When LaB6 (Pm-3m) is measured, the volume is 10.26 Å³/atom (diffraction). PET-OMat-S (machine-learned potential) predicts that LaB6 (lanthanum hexaboride) (Pm-3m) has a volume of 10.2 Å³ per atom. PET-OMat-S (machine-learned potential) predicts that Au3Y3Se5S (R3) has a volume of 27.4 Å³ per atom. PET-OMat-S (machine-learned potential) predicts that CdZnS2 (P3m1) has a volume of 23.1 Å³ per atom. DFT (LDA) predicts that AuCl (gold(I) chloride) (I4_1/amd) has a volume of 22.8 Å³ per atom. In the lab, WP2 (C2/m) shows a volume of 14.60 Å³/atom (diffraction). MACE-MPA-0 (machine-learned potential) gives monoclinic tungsten diphosphide a volume of 14.9 Å³ per atom. GFN1-xTB (tight binding) predicts that CuAgBr2 (P-4m2) has a volume of 27.8 Å³ per atom. DFT-PBE predicts that MgZnO2 (R3m) has a volume of 12.3 Å³ per atom. PET-MAD-S 1.6+D3(BJ) (machine-learned potential) gives Li3Zn2SbO6 (C2/m) a volume of 9.4 Å³ per atom. SevenNet-l3i5 (machine-learned potential) gives PtNiSi (F-43m) a volume of 14.1 Å³ per atom. Measurements on CaZrO3 (Pm-3m) find a volume of 12.99 Å³/atom (diffraction). DFT-PBEsol gives cubic calcium zirconate (Pm-3m) a volume of 13.7 Å³ per atom. DFT-PBEsol predicts that CoNiSi4 (C2/m) has a volume of 12.6 Å³ per atom. optB88-vdW predicts that Hf2Ti2N4Br3Cl (Pm) has a volume of 19.4 Å³ per atom. DFT-PBEsol predicts that MoSiC2 (P63mc) has a volume of 11.5 Å³ per atom. In the lab, NiMnSb (F-43m) shows a volume of 17.35 Å³/atom (diffraction). PET-OMat-S (machine-learned potential) gives half-Heusler NiMnSb (F-43m) a volume of 17.2 Å³ per atom. DFT-PBE gives Cu5NiAl2 (Pn-3m) a volume of 12.3 Å³ per atom. PET-OMat-S (machine-learned potential) predicts that SrAl3Ga (I-4m2) has a volume of 22.3 Å³ per atom.